cotunnite-type ThO₂ / DFT-PBEsol / calculated widest gap near the Fermi level 3.417 eV / calculated gap between filled and empty levels 3.417 eV; vs lab value: ThO2 (fluorite (cubic), Fm-3m): band gap = 5.4 eV (single crystal, spectroscopic ellipsometry)
CaCl2-type TiO₂, substitutional hydrogen on the oxygen site, 12.5% H doping, -1.5% biaxial strain in the (100) plane / DFT-HSE06 / calculated widest gap near the Fermi level 2.163 eV / calculated gap between filled and empty levels 0.781 eV / net spin moment of the cell 1 μB / largest spin moment on one atom 0.455 μB; vs lab value: undoped TiO2 (phase not stated): band gap = 3.0 eV (298 K)
hexagonal WMoSe₄ (No. 187), substitutional tantalum on the tungsten site, sublattice concentration 1/4 / DFT-PBE (remark: doubtful: the moment doesn't fit the electron count, so bands are partly filled on this k-mesh) / calculated widest gap near the Fermi level 0.659 eV / calculated gap between filled and empty levels 0.000 eV; vs lab value: Mo0.5W0.5Se2 (monolayer, P63/mmc): optical gap = 1.57 eV (monolayer, 300 K, photoluminescence)
Ga5Al3As8 (P3m1) / DFT-PBE / calculated widest gap near the Fermi level 0.557 eV / calculated gap between filled and empty levels 0.557 eV
21R-SiC (No. 160) / PBE+D2 / calculated widest gap near the Fermi level 1.860 eV / calculated gap between filled and empty levels 1.860 eV; vs lab value: band gap = 2.86 eV (21R, 4.2 K, indirect, exciton gap (exciton binding energy not added))
rhombohedral InAlN₂ (No. 160), substitutional lead on the aluminum site, sublattice concentration 1/7 / PBE+D3(BJ) (remark: doubtful) / calculated widest gap near the Fermi level 0.520 eV; vs lab value: Al0.5In0.5N (alloy, wurtzite, P63mc): optical gap = 2.56 eV (film, sputtered on sapphire, degenerate n-type 10^20-10^21 cm-3, Burstein-Moss shifted)
YGe2NbO8 (I-4), neutral Ge vacancy (site 2 of 2), 24-atom cell / DFT-PBEsol / calculated widest gap near the Fermi level 2.232 eV / calculated gap between filled and empty levels 0.000 eV
orthorhombic Ga₂AlP₃ (No. 44) / DFT-PBE / calculated widest gap near the Fermi level 1.626 eV / calculated gap between filled and empty levels 1.626 eV
rhombohedral LiAlS₂ (No. 160), neutral hydrogen in an interstitial position, 28-atom host supercell / DFT-PBEsol / calculated widest gap near the Fermi level 1.636 eV / calculated gap between filled and empty levels 0.000 eV
Ca2BiNbO6 (Amm2) / DFT (LDA) / calculated widest gap near the Fermi level 3.021 eV / calculated gap between filled and empty levels 3.021 eV
trigonal Al₃P₂As (No. 156), substitutional tellurium on the arsenic site, sublattice concentration 1/4 / DFT-PBEsol / calculated widest gap near the Fermi level 1.026 eV / calculated gap between filled and empty levels 0.000 eV
GaAlSb2 (Pm), neutral Li interstitial, 24-atom cell / revTPSS / calculated widest gap near the Fermi level 0.589 eV / calculated gap between filled and empty levels 0.000 eV